Calculated properties

At the PBE level, SnCSi6 (Pm) (remark: doubtful: it includes the strain energy of another functional's geometry) shows a formation energy referenced to the P3m1 phases of SnSi₃ and CSi₃ of 22.30 meV atom⁻¹.
According to AM05, KLaZrTiO₆ (I4̄) has a directional harmonic mean hole mass ⟨1/mh*⟩⁻¹ of 1.241 m0.
According to PBEsol, the (112̄0) face of Ga₃AlAs₄ (P3m1) (4.0 Å thick layer) has an average distance from each atom to its closest neighbor of 2.408 Å, a z_max − z_min of the slab's atomic positions of 2.485 Å and a smallest interatomic separation of 2.406 Å.
At the vdW-DF-cx level, a Cd substitutional on Al in LaYAl₂O₆ (R32) (1-in-8 replacement) (remark: doubtful: it includes the strain energy of another functional's geometry) shows a substitution energy of 8.33 eV.
At the WC level, tungsten phosphide (P6₃mc) shows a computed energy band gap of 0.00 eV. Measurements on WP (Pnma) find a band gap of 0 eV (a metal, no gap).
According to PBEsol, CsAg2Cl2I (P21/m) has a static dielectric constant of 7.5.
According to PBE+D4, a sheet of Hg2PBr (R3m) (3 layers) has a computed energy band gap of 0.00 eV.
According to r²SCAN, L12 Pt₃Pb has a N(E) within ~0.4 eV of EF of 0.277 states/eV per atom.
At the PBE0@PBE level, the (110) face of In₂TeS (Pmn2₁) (7.8 Å thick layer) shows a computed direct band gap of 1.919 eV.
At the r²SCAN level, a sheet of WSSe (R3m) (4 layers) (remark: doubtful) shows an ionization energy of 3.37 eV.
According to PBE, willemite-II silicon nitride (I4̄3d) has a computed width of the largest electronic gap close to EF of 4.021 eV and a computed energy of the lowest unoccupied state relative to the highest occupied state of 4.021 eV. Experimentally, Si3N4 (amorphous) has a band gap of 5.0 eV (approximate value).
According to r²SCAN, a Ga substitutional on Si in Mo₅B₂Si (Fmmm) (1-in-4 replacement) has a N(E) within ~0.4 eV of EF of 0.575 states/eV per atom.
At the WC level, the (110) face of tetragonal tungsten disilicide (I4/mmm) (11.3 Å thick layer) (remark: doubtful: it includes the strain energy of another functional's geometry) shows a specific surface energy of 2.49 J/m2.
At the PBEsol level, the (010) face of TiMo (Cmmm) (9.2 Å thick layer) shows a N(E) within ~0.2 eV of EF of 1.031 states/eV per atom.
At the rVV10 level, Ga₂CS (R3m) shows a computed width of the largest electronic gap close to EF of 0.855 eV and a computed energy of the lowest unoccupied state relative to the highest occupied state of 0.855 eV.
According to PBE, the (112̄0) face of lanthanum yttrium oxide (P3̄m1) (7.5 Å thick layer) has an ionization energy of 4.06 eV.
At the PET-OMat-S (machine-learned potential) level, a neutral vacancy on the Cu sublattice in CuIn₂O₄ (I4₁/amd) (28-site supercell, all Δμ = 0 relative to the elemental phases) shows a ΔEf of 2.82 eV.
According to r2SCAN+D3(BJ), BiSbTe₃ (Cm) has an enthalpy of formation of -0.14 eV per atom.
At the PET-MAD-S 1.6 (machine-learned potential) level, a Cd substitutional on Mg in Mg₄Ag₃Au (Im3̄m) (1-in-16 replacement) shows a substitution energy of 0.41 eV.
At the SevenNet-l3i5+D3(BJ) (machine-learned potential) level, zincblende zinc sulfide shows an atomic volume of 19.5 Å3/atom. In experiments on it, the volume is 20.51 Å³/atom (diffraction).
According to PBE0@PBE, aluminum selenide (Cc) has a computed energy band gap of 3.59 eV. Experiment gives it a band gap of 3.1 eV (α, monoclinic).
According to LDA, the (110) surface of TiZrCN (P4/mmm) (9.0 Å film) (remark: doubtful: it includes the strain energy of another functional's geometry) has a specific surface energy of 1.62 J/m2.
According to PBE, the (112̄0) face of WC-type niobium nitride (4.4 Å thick layer) has a vacuum work function of 3.82 eV. Experiment gives NbN (phase not stated) a work function of 3.92 eV.
At the r2SCAN+rVV10 level, a Nb substitutional on Hf in Ba₂HfZrO₆ (P4/mmm) (1-in-4 replacement) (remark: doubtful: it includes the strain energy of another functional's geometry) shows a substitution energy of 3.22 eV.
According to LDA, a 2D form of PtSSe (P2₁/m) (2-layer-thick film) has an energy of cleavage of 0.46 J/m2.
At the PBEsol level, the (110) face of CoAg₂Cu (P4mm) (5.8 Å thick layer) shows a vacuum work function of 4.50 eV.
At the revPBE+D3(BJ) level, the (110) face of chalcopyrite MgSnAs₂ (I4̄2d) (8.7 Å thick layer) shows an ionization energy of 5.07 eV.
According to MACE-MPA-0 (machine-learned potential), Ba₂Ca₂Hf₃TiO₁₂ (P4̄) has an atomic volume of 13.6 Å3/atom.
According to PBEsol, EuFe2As2 (I4/mmm) has a N(E) within ~0.2 eV of EF of 0.941 states/eV per atom, a spin polarization near EF of 44.38 % and a largest single-site spin moment (m_max) of 6.658 Bohr magnetons. As measured, it has an ordered moment of 6.8 μB (for Eu, in the orthorhombic phase that it takes on cooling).
According to PBEsol, the (112̄0) face of AgCuAl (P3m1) (7.0 Å thick layer) has a N(E) within ~0.2 eV of EF of 0.282 states/eV per atom.
At the PBEsol level, a neutral Cu interstitial in TaWSi₂C₄ (P3m1) (32-atom supercell) shows a N(E) within ~0.4 eV of EF of 0.329 states/eV per atom.
According to r²SCAN, Zn₃CdS₂SeTe (Cm) has an enthalpy of formation of -0.75 eV per atom.